Simulation summary

optB86b-vdW gives OSn (space group Pmc21) a V/N of 19.0 A^3/atom. Experimentally, OSn (P4/nmm) has a volume of 18.13 Å³/atom (296 K, diffraction).